First-principles data

Mg2Ni3Ge (space group R-3m) / r²SCAN / E_f: -0.35 eV per atom
Al₆Zr₇Sc (space group P-6m2) / r²SCAN / atomic volume: 19.8 A^3/atom
InZnSbTe (space group Pmn2₁), Hᵢ defect / r2SCAN+rVV10 (remark: sensitive to the k-mesh) / single-atom hydrogen binding energy in the host: -1.70 eV
Ta₂C (ditantalum carbide) (space group Cmce) / r²SCAN / D_calc: 14.99 g cm⁻³ / atomisation energy per atom: 8.50 eV per atom / DOS(E_F): 0.26 per eV per atom; vs measured: Ta2C (hexagonal): cohesive energy 8.58 eV per atom (atomization energy from thermochemical data at 298 K); Ta2C (phase not stated): density 15.1 g/cm³ (298 K, specific gravity relative to water)
GaScCuO₄ (space group P2/m) / HSE06 / calculated band-gap energy: 2.93 eV
BaZrN2 (space group P4/nmm) / GGA-PBEsol / E_f: -1.41 eV per atom
Zn3Si5N8 (space group P1) / r²SCAN / atomic volume: 10.5 A^3/atom
Lu₂CaO₄ (space group Pnma) / an estimate of Ce³⁺'s light (PBEsol ΔSCF and a learned potential's force constants) / predicted Stokes shift ΔS of the Ce³⁺ activator: 0.44 eV / estimated FWHM of each of the two Ce³⁺ emission bands at 300 K: 262 meV